Calculated properties

When SiO2 (P42/mnm) at ambient pressure is measured, the optical gap is 8.75 eV (single crystal, 290 K, optical absorption threshold). At the GW (G₀W₀@PBEsol) level, alpha-cristobalite silicon(IV) oxide (pressurized to 6 GPa) shows a theoretical minimum vertical band gap of 8.975 eV. At the DFT (PBE) level, AsVTe4 (Cmmm) (pressurized to 0.5 GPa) shows a magnetic moment of 0.15 μB per atom. According to PET-OMat-S (machine-learned potential), HfTi2Si3 (Cmmm) has a lowest optical phonon frequency at Γ (imaginary shown as negative) of -48.54 cm-1. According to DFT (PBE), Ta7Mn6C8 (P6/m) has a max. atomic spin moment ms of 1.070 Bohr magnetons. According to revTPSS, SnGeSi2O8 (P3) has a me* of 0.65 m0. According to DFT (PBE), Mg2ZnO3 (P-3m1) (-1% uniaxial strain along [0001]) (remark: without LO-TO splitting) has a highest optical phonon frequency at Γ of 603 cm-1. At the revPBE level, bismuth nickel oxide (BiNiO3) (R3c) (+1.6% equibiaxial strain in (0001), other strain components zero) shows an electronic density of states near the Fermi level (within about 0.2 eV) of 0.570 states/eV per atom, a ΔE vs. the undeformed cell of 6.404 meV per atom and an average of the two in-plane principal stresses (tension taken as positive) of 5.051 GPa. According to PBE+D3, InGaSe2 (R3m) has a G_VRH of 15.99 GPa, a Young's modulus E in the Hill approximation of 40.77 GPa, a second-order elastic constant C11 of 74.61 GPa, a second-order elastic constant C12 of 23.54 GPa and a second-order elastic constant C13 of 14.65 GPa. According to DFT (PBE), PbZn4Se5 (I4/mmm) (pressurized to 3 GPa) has a change in cell volume of -4.553 %. According to rVV10, silver(I) nitrite (AgNO2) (Imm2) (uniaxial strain ∥ [100]: -1.2%) has a directionally averaged hole effective mass (harmonic mean) of 1.648 m0, a ΔE vs. the undeformed cell of 0.118 meV per atom and a uniaxial stress (tension positive) of -0.232 GPa. Measurements on unstrained MoN (P63mc) find a band gap of 0 eV (a metal, no gap). At the rSCAN level, WC-type molybdenum mononitride (ε_biax = +1.6% in the (0001) plane) shows a theoretical band gap Eg of 0.00 eV. According to DFT (PBEsol), ordered ZnS0.5Se0.5 (P3m1) (ε_biax = -4.5% in the (0001) plane) has a V/N of 19.5 A^3/atom. At the PBE+D3 level, Mg4SnSiO8 (F-43m) shows a me* of 0.32 m0. At the vdW-DF2 level, CuBiO2 (P4mm) (remark: doubtful: it includes the strain energy of another functional's geometry) shows an E_f of -0.89 eV per atom. According to r2SCAN+rVV10, B2NP (P-3m1) (at 1 GPa) has an electronic density of states near the Fermi level (within about 0.2 eV) of 0.089 states/eV per atom. According to PET-MAD-S 1.6 (machine-learned potential), Zr3NbMo2N6 (Cm) (ε_biax = -0.5% in the (010) plane) has a ΔE vs. the undeformed cell of 1.033 meV per atom and an average of the two in-plane principal stresses (tension taken as positive) of -2.761 GPa. According to r2SCAN0, ordered Sn0.25Si0.75O2 (Fmm2) has a theoretical band gap Eg of 6.35 eV. In the lab, TiN (Fm-3m) shows a volume of 9.51 Å³/atom (diffraction). According to SCAN, rock-salt titanium(III) nitride has a V/N of 9.5 A^3/atom. According to PBE+U, Sr3CoPtO6 (Cc) has a theoretical Eg sampled on the k-grid (possibly larger than the full-zone gap, set to 0 when less than 0.1 eV) of 2.28 eV. At the DFT (PBE) level, cubic lead(II) zirconate shows an E_f of -2.46 eV per atom. At the DFT (r2SCAN) level, ordered SnSe0.5Te0.5 (P4/mmm) (pressurized to 1.5 GPa) shows a V/N of 29.1 A^3/atom. At the DFT (PBEsol) level, MnFeCo3Pd3 (P4mm) shows a V/N of 12.5 A^3/atom. At the DFT (PBE) level, Mo2Ru (Fm-3m) shows a V/N of 17.8 A^3/atom. According to PBE+D3, Mg3Zn4O7 (R3m) (R3m ordering, 14% unlike pairs) has a V/N of 12.2 A^3/atom.